Computed values

Within revPBE+D3, α-Li3N is found to have a volume of 10 Å³/atom. When it is measured, the volume is 11.36 Å³/atom (diffraction).

Within PBE+D3, Cr3B4 (space group Immm) is found to have a lattice constant a of 2.916 Å, a lattice constant b of 2.888 Å and a lattice constant c of 12.914 Å. Experiment gives it a = 2.952, b = 2.986, c = 13.02 Å (diffraction, on the paper's own axes).